Computed values

Calculations on Ga6Al2TeSe7 (P3m1) (-0.5% (10-10) biaxial strain) with SevenNet-l3i5+D3(BJ) (machine-learned potential) yield an E_strain of 0.204 meV atom⁻¹ and an average of the two in-plane principal stresses (tension taken as positive) of -0.267 GPa.
Calculations on Ga6PAs5 (Cm) (-1.5% (001) biaxial strain) with DFT (PBE) yield a unit cell dimension a of 6.882 angstrom, a b lattice parameter of 11.92 angstrom, a unit cell dimension c of 7.015 angstrom, a volumetric mass density of 5.030 g/cm3, a mean nearest-neighbour distance of 2.425 angstrom and a minimum distance from Ga to its nearest neighbors of 2.380 angstrom.
Calculations on Au4In7Sn (P-43m) with MACE-MPA-0 (machine-learned potential) (remark: without LO-TO splitting) yield an ω_max(Γ) of 131 cm-1.
Calculations on InAlPSb (R3m) with DFT (r2SCAN) yield an elastic stiffness c33 of 121.0 GPa, an elastic stiffness c44 of 28.24 GPa, a Poisson's ratio (Voigt–Reuss–Hill average) of 0.270, an empirical-model Hv of 4.975 GPa, a v_L (polycrystal) of 4.851 km s⁻¹ and a transverse wave speed c_T in a polycrystalline solid of 2.721 km s⁻¹.
Calculations on GeSi2O6 (C2) (in the unit cell of SnSi2O6) with PBE0 yield a calculated band gap E_g of 6.89 eV.
With PBE+U, we obtain for GdCu4Al8 (I4/mmm) a heat of formation of -0.30 eV atom⁻¹.
Calculations on BaSnGe3O9 (P-6c2) ((10-10) biaxial strain, ε_∥ = +3.6%, ε_⊥ = 0) with DFT (PBEsol) (remark: doubtful) yield a hole conductivity effective mass (directional harmonic mean) of 2.977 m0 and an E_strain of 25.64 meV atom⁻¹.
Calculations on Hf3ZrO8 (P-4m2) (+1.6% (100) biaxial strain) with BLYP yield a hole conductivity effective mass (directional harmonic mean) of 1.237 m0.
Calculations on Al3PAs2 (I-4m2) with hybrid DFT (HSE06) yield a calculated minimum direct band gap of 2.554 eV.
With DFT (PBEsol), we obtain for PtVGeSi (Pm) (-3% (001) biaxial strain) a DOS near E_F (about ±0.2 eV) of 0.626 states/eV per atom, an E_strain of 22.20 meV atom⁻¹ and an average of the two in-plane principal stresses (tension taken as positive) of -8.009 GPa.
Calculations on hafnium nitride (HfN) (P63/mmc) (+1.2% axial strain in the [0001] direction) with PET-OMAD-S (machine-learned potential) yield a mean atomic volume of 11.4 Å^3/atom. When unstrained HfN (Fm-3m) is measured, the volume is 11.53 Å³/atom (diffraction).
Calculations on Li2NbPO6 (R3) with MACE-MPA-0 (machine-learned potential) yield a bulk modulus B_0 of 85 GPa.
Calculations on NaLaZr2O6 (I-42m) with LAK yield a calculated minimum direct band gap of 4.316 eV.
Calculations on a sheet of MgZnCl4 with DFT (PBE) yield a unit cell dimension a of 3.627 angstrom, a b lattice parameter of 6.276 angstrom, a mean nearest-neighbour distance of 2.496 angstrom and a distance between the outermost atomic planes of 2.760 angstrom.
Calculations on an atomically thin sheet of In2Ga2SSe3 (biaxially strained in plane by +1.2%) with DFT (r2SCAN) (remark: doubtful) yield an ionization potential (IP) of 6.32 eV.
Calculations on Nb3MoRu4 (Pmmm) (under 10 GPa) with DFT (r2SCAN) yield a distance from Mo to its farthest first-shell neighbor of 2.964 angstrom and a ΔV/V_0 of -3.714 %.